{"formula": "Ag₂RhTi", "sg": "I4/mmm", "xc": "DFT-LDA", "lowest q = 0 optical phonon frequency ν_opt (minus sign if imaginary) [cm-1]": 95.49}
{"formula": "MgNi₂Zr", "sg": "Fm3̄m", "xc": "r2SCAN-L", "near-Fermi-level density of states (DOS, window half-width ≈ 0.2 eV) [states/eV per atom]": 0.726, "mean carrier speed at the Fermi energy [10⁵ m/s]": 4.550}
{"formula": "MnRh2Al3", "sg": "P4/mmm", "case": "-0.75% biaxial strain in the (001) plane", "xc": "PBEsol+SOC", "near-Fermi-level density of states (DOS, window half-width ≈ 0.2 eV) [states/eV per atom]": 0.335, "max. atomic spin moment ms [Bohr magnetons]": 2.305, "maximum absolute m_orb over all atomic sites [Bohr magnetons]": 0.034}
{"formula": "ordered Hg₀.₇₅Mg₀.₂₅Se", "sg": "R3m", "xc": "DFT (PBEsol)", "volume per atom [Å³ per atom]": 28.2}
{"formula": "vacancy-ordered double perovskite rubidium hexabromostannate", "xc": "PBEsol+D3", "calculated minimum vertical band gap [eV]": 0.731}
{"formula": "CuInSb", "sg": "P4/nmm", "xc": "hybrid DFT (HSE06)", "remark": "doubtful: it includes the strain energy of another functional's geometry", "formation energy from the elements [eV/atom]": 0.03}
{"formula": "CaAuInGa", "sg": "C2/m", "case": "at 4.5 GPa", "xc": "DFT (r2SCAN)", "lowest q = 0 optical phonon frequency ν_opt (minus sign if imaginary) [cm-1]": 69.54}
{"formula": "MAX-phase GaNTi₂", "xc": "HISS", "calculated bandgap [eV]": 0.00}
{"formula": "SrHgSi", "sg": "P63/mmc", "case": "+1.6% uniaxial strain along [0001]", "xc": "SOGGA", "volume per atom [Å³ per atom]": 25.3}
{"formula": "F₆In₂Zr", "sg": "C2/m", "xc": "DFT (PBEsol)", "bulk modulus B [GPa]": 15}
{"formula": "CdPb₄Te₅", "sg": "I4/m", "xc": "mBJ", "harmonic average of the effective mass of holes over crystal directions [m0]": 0.241}
{"formula": "AlCdSbSe", "sg": "R3m", "xc": "HLE17", "electron band mass [m0]": 0.13}
{"formula": "BiCu₃Te₄", "sg": "C2/m", "xc": "TM", "remark": "doubtful: it includes the strain energy of another functional's geometry", "formation energy from the elements [eV/atom]": 0.04}
{"formula": "CdMg₂O₄Zn", "sg": "P4̄m2", "case": "ε = +1% along [001], all other strain components zero", "xc": "r2SCAN+D3(BJ)-ATM", "one-third of the trace of the high-frequency dielectric tensor": 3.703, "mean long-wavelength refractive index": 1.924}
{"formula": "CaO₆PtRh", "sg": "P312", "xc": "vdW-DF2", "formation energy from the elements [eV/atom]": -1.44}
{"formula": "CsKO₄P₂", "sg": "C2", "xc": "r2SCAN+D3(BJ)", "one-third of the trace of the high-frequency dielectric tensor": 2.984, "mean long-wavelength refractive index": 1.728}
{"formula": "W6B3C", "sg": "Amm2", "xc": "MS-B86bl", "formation energy from the elements [eV/atom]": -0.02}
{"formula": "NiSn", "sg": "P2₁3", "xc": "HSE12s", "calculated bandgap [eV]": 0.00}
{"formula": "CaRh₄Y", "sg": "F4̄3m", "xc": "r2SCAN+SOC", "formation energy from the elements [eV/atom]": -0.63}
{"formula": "CaRhZn₅", "sg": "P4/mmm", "xc": "hybrid DFT (HSE06)", "calculated bandgap [eV]": 0.00}
{"formula": "Be₂Mg₂SSe₃", "sg": "P3m1", "xc": "DFT (r2SCAN)", "lowest q = 0 optical phonon frequency ν_opt (minus sign if imaginary) [cm-1]": 41.16}
{"formula": "sulfuric acid", "sg": "C2/c", "case": "6 GPa", "xc": "r2SCAN+D3(BJ)", "volume per atom [Å³ per atom]": 8.6, "measured": "H2SO4 (C2/c) at ambient pressure: volume = 11.15 Å³/atom (diffraction)"}
{"formula": "Al₂STe₂", "sg": "Imm2", "xc": "WC", "calculated bandgap [eV]": 2.41}
{"formula": "InLuSe₂", "sg": "R3m", "case": "ε_biax = -1% in the (0001) plane", "xc": "PET-MAD-S 1.6 (machine-learned potential)", "remark": "without LO-TO splitting", "ω_max(Γ) [cm-1]": 167}